crystal	space group	case	method	remark	volume [Å^3/atom]	lab value
VInNAs	P3m1	-	DFT-LDA	doubtful	16.4	-
SnTiBa2O6	Pmm2	(010) in-plane biaxial strain of +0.5%	DFT (PBE)	-	14.2	-
WMn3Zn4	P4/mmm	-	DFT (PBEsol)	-	13.3	-
WHfO5	Pmn21	-	r2SCAN meta-GGA	-	14.2	-
ScGa3O6	Cm	(001) in-plane biaxial strain of -2.4%	MACE-MPA-0 (machine-learned potential)	-	11.2	-
Nb3TaC2N2	I4/mmm	-	DFT (PBEsol)	-	10.7	-
W3MoSSe7	P3m1	-	GFN1-xTB (tight binding)	-	18.8	-
Zn2CdTe3	Imm2	-	MACE-MPA-0 (machine-learned potential)	-	32.0	-
Zn8S2Se3Te3	Pm	-	DFT (PBE)	-	24.9	-
RhCu	Pmma	+1.2% uniaxial strain along [010]	DFT (PBE)	-	13.3	-
Ti2SrBaO6	P4/mmm	(001) in-plane biaxial strain of -1.5%	DFT-LDA	-	11.7	-
Mg4As2O9	P-3	pressurized to 2 GPa	DFT (PBE)	-	10.0	-
Cd8Se3Te5	Pm	-	MACE-MPA-0+D3(BJ) (machine-learned potential)	-	32.7	-
BiLiK2Cl6	P4/mmm	-	PBEsol+D3(BJ)	-	28.8	-
Al3CuNiRu3	Amm2	(001) in-plane biaxial strain of +0.5%	DFT (PBE)	-	13.2	-
B2 AlNi	-	under uniaxial strain of -2.4% in the [001] direction	PET-OMat-S (machine-learned potential)	-	12.0	unstrained AlNi (Pm-3m): volume 11.96 Å³/atom (diffraction)
SnO2	P6222	-	PET-MAD-S 1.6 (machine-learned potential)	-	22.5	SnO2 (P42/mnm): volume 11.92 Å³/atom (diffraction)
Sc2YLaO6	P-3m1	(0001) in-plane biaxial strain of +1.5%	DFT-LDA	-	13.8	-
SiGe7	P3m1	-	optB86b-vdW	-	23.4	-
alpha-quartz SiO2	-	(0001) in-plane biaxial strain of -2%	PET-OMat-S (machine-learned potential)	-	12.9	unstrained SiO2 (P3221): volume 12.56 Å³/atom (diffraction)
Zr2Mo5CrN8	P2/m	at 6 GPa	DFT (PBEsol)	-	9.9	-
HfSi3C4	P3m1	pressurized to 10 GPa	r2SCAN meta-GGA	-	11.1	-
Sr2TiFeO6	Fm-3m	-	r2SCAN meta-GGA	-	11.4	-
VHf2	P-3m1	-	DFT (PBE)	-	19.8	-